| formula | space group | case | functional | calculated direct band gap [eV] | experimental value |
|---|---|---|---|---|---|
| monoclinic S7 Te1 W4 | Cm | [100] axis strained uniaxially by +1.6% | HSE06@PBE | 1.992 | - |
| cubic perovskite STO | - | -1.2% equibiaxial strain in (110) | GW (G₀W₀@PBE) | 3.532 | unstrained SrTiO3 (cubic perovskite, Pm-3m): smallest direct gap = 3.77 eV (single crystal, 300 K, spectroscopic ellipsometry) |
| wurtzite AlN | P63mc | -2.4% biaxial strain in the (10-10) plane | WC | 4.112 | unstrained AlN (2H, P63mc): band gap = 6.2 eV (300 K) |
| monoclinic Ge1 Mg2 N4 Sn1 | Pc | +1.5% equibiaxial strain in (100) | GGA-PBE | 1.521 | - |
| trigonal Ge1 In1 S7 Sb3 | P3m1 | constrained to the GeBiSb<sub>3</sub>S<sub>7</sub> lattice | B3LYP | 1.560 | - |
| rhombohedral Al2 Ca1 O6 Sn1 | R32 | pressure: 15 GPa | PBE0@PBE | 3.691 | - |
| zinc-blende AlAs | F-43m | - | GGA-PBE | 1.775 | smallest direct gap = 2.95 eV (cubic) |
| FeOCl-type titanium nitride bromide | - | [001] axis strained uniaxially by -4.5% | PBE+D2 | 0.548 | - |
| tetragonal Ag1 Cs1 O1 | I4/mmm | input structure in space group I-4m2 | LDA | 1.424 | - |
| tetragonal In1 N3 Sc2 | I4/mmm | -1.5% equibiaxial strain in (001) | revPBE | 0.592 | - |
| orthorhombic Ge1 N4 Si2 | Imma | -0.8% equibiaxial strain in (001) | HSE06@PBE | 3.071 | - |
| BaPb7Zn4S12 | Pm | - | revTPSS | 1.643 | - |
| orthorhombic Ge3 Hf1 O8 | Cmmm | - | HSE06@PBE | 3.746 | - |
| Ba4PbZr5O15 | Cmmm | - | GGA-PBE | 3.389 | - |
| 2H-SiC | P63mc | - | HSE06 | 5.074 | SiC (3C, F-43m): smallest direct gap = 6.0 eV (298 K) |
| WMoSe4 | - | sheet, +3% biaxial strain in its plane | GGA-PBEsol | 1.306 | - |
| SrCaHfZrO6 | F-43m | at 12 GPa | HSE06@PBE | 5.497 | - |
| rhombohedral Ga2 Se1 Te1 | R3m | -0.75% equibiaxial strain in (0001) | HSE06@PBE | 0.970 | GaTe0.5Se0.5 (alloy, monoclinic, C2/m): band gap = 1.8 eV (nanostructure, photoluminescence) |
| AlCl3 | C2/m | -2.25% biaxial strain in the (001) plane | HSE06@PBE | 6.658 | - |
| monoclinic Ge1 Hf2 O8 Ti1 | Pm | - | GGA-PBEsol | 3.401 | - |
| delafossite ScCuO<sub>2</sub> | R-3m | uniaxial ε_[0001] = +2.4%, ε<sub>⊥</sub> = 0 | GGA-PBEsol | 2.179 | unstrained ScCuO2 (3-layer polytype, R-3m): optical gap = 3.88 eV (powder, UV-vis absorption spectra) |
| rhombohedral Au1 Bi1 S1 Se1 | R3m | pressure: 3 GPa | PBE0 | 2.904 | - |
| In2PBr | - | sheet, -1.2% biaxial strain in its plane | GGA-PBE | 1.061 | - |
| trigonal C2 Pb1 Si1 | P3m1 | - | r²SCAN | 0.492 | - |
| titania-II | - | - | mBJ | 3.538 | TiO2 (anatase, I41/amd): smallest direct gap = 3.5 eV |
| TiSi2O6 | C222 | - | MS2 | 4.660 | - |
| ZrPtS4 | P2/m | +1.5% biaxial strain in the (100) plane | rev-vdW-DF2 | 0.834 | - |
| Al8Te2Se3S3 | Cm | -0.75% biaxial strain in the (100) plane | PBE0@PBE | 2.491 | - |
| rhombohedral Al1 Ga3 O6 | R3 | - | HSE06@PBE | 5.233 | Al0.5Ga1.5O3 (alloy, monoclinic beta, C2/m): band gap = 5.15 eV (film, XPS energy loss onset) |
| trigonal Ga2 In1 O6 Y1 | P-3m1 | +3% biaxial strain in (0001), no Poisson relaxation | LAK | 2.616 | - |
| trigonal Ga3 In1 S1 Se3 | P3m1 | sheared by +1.5% between the [11-20] and [0001] axes | PBE0@PBE | 1.958 | - |
| BaPbSn2O6 | P4/mmm | - | r²SCAN | 2.619 | - |